O3 Ti1 Zn1 [Pm-3m], at a pressure of 8 GPa by rigid-ion Morse (force field) -> cell volume per atom 10.7 Å³/atom
O4 Si1 Sn1 [P2], +3% uniaxial deformation along [100] by GGA-PBEsol -> cell volume per atom 14.1 Å³/atom
1T-SnSSe, at a pressure of 3 GPa by MACE-MPA-0+D3(BJ) (machine-learned potential) -> cell volume per atom 22.0 Å³/atom
Nb1 S1 Se1 Ta1 Te2 [P3m1], at a pressure of 2 GPa by r²SCAN+D3(BJ) -> cell volume per atom 23.0 Å³/atom
Gd2 Ni7 P4 [Pmn21] by PBE+U -> cell volume per atom 13.5 Å³/atom
Hf2 N6 Ti3 V1 [Cm], +0.5% uniaxial deformation along [001] by r²SCAN -> cell volume per atom 10.2 Å³/atom
Al1 La1 Si1 [I41md], -1% equibiaxial strain in (001) by r²SCAN -> cell volume per atom 22.6 Å³/atom
tetragonal perovskite SrHfO3 by r²SCAN -> cell volume per atom 13.7 Å³/atom
Cd2 Se3 Te1 Zn2 [Cm], -1.5% equibiaxial strain in (001) by GGA-PBEsol -> cell volume per atom 26.0 Å³/atom
As5 Ga2 In4 P1 [C2] by SevenNet-0 (machine-learned potential) -> cell volume per atom 27.0 Å³/atom
Ag1 Li2 P1 [P63/mmc] by r²SCAN -> cell volume per atom 15.5 Å³/atom
stannite-type Cu2CoSnSe4, +2.4% equibiaxial strain in (110) by PET-OMat-S (machine-learned potential) -> cell volume per atom 23.8 Å³/atom [observed: unstrained Cu2CoSnSe4 (I-42m): volume 22.72 Å³/atom (diffraction)]
F1 H2 Sc1 [P4/mmm] by SCAN -> cell volume per atom 15.0 Å³/atom
Ge2 O8 Pb1 Si1 [C2] by GGA-PBE -> cell volume per atom 16.3 Å³/atom
Cs4 I12 Sn1 Zr1 [R-3m], +2.25% equibiaxial strain in (11-20) by GGA-PBE -> cell volume per atom 49.9 Å³/atom
Al2 P3 Sb1 [P3m1] by PET-MAD-S 1.6 (machine-learned potential) -> cell volume per atom 23.7 Å³/atom
In3GaN4 [C2/m], +0.8% biaxial strain in the (001) plane by PET-MAD-S 1.6 (machine-learned potential) -> cell volume per atom 11.9 Å³/atom
Bi1 In5 Sb4 [R3m], +2.25% uniaxial deformation along [0001] by GGA-PBEsol -> cell volume per atom 35.7 Å³/atom
As2 Cd1 [I4122], +2% equibiaxial strain in (001) by PW91 -> cell volume per atom 27.4 Å³/atom
wurtzite SiGe [P63mc] by GGA-PBE -> cell volume per atom 22.1 Å³/atom
Ti [Im-3m] by GFN1-xTB (tight binding) -> cell volume per atom 17.7 Å³/atom [observed: volume 17.68 Å³/atom (298 K, diffraction)]
Hf1 La1 Na1 O6 Pb1 [F-43m] by GGA-PBE -> cell volume per atom 14.5 Å³/atom
Cd1 O6 Zn5 [Cm], -2% uniaxial deformation along [100] by GGA-PBE -> cell volume per atom 13.0 Å³/atom
Ga2AlAs3 [Imm2] by GGA-PBE -> cell volume per atom 23.7 Å³/atom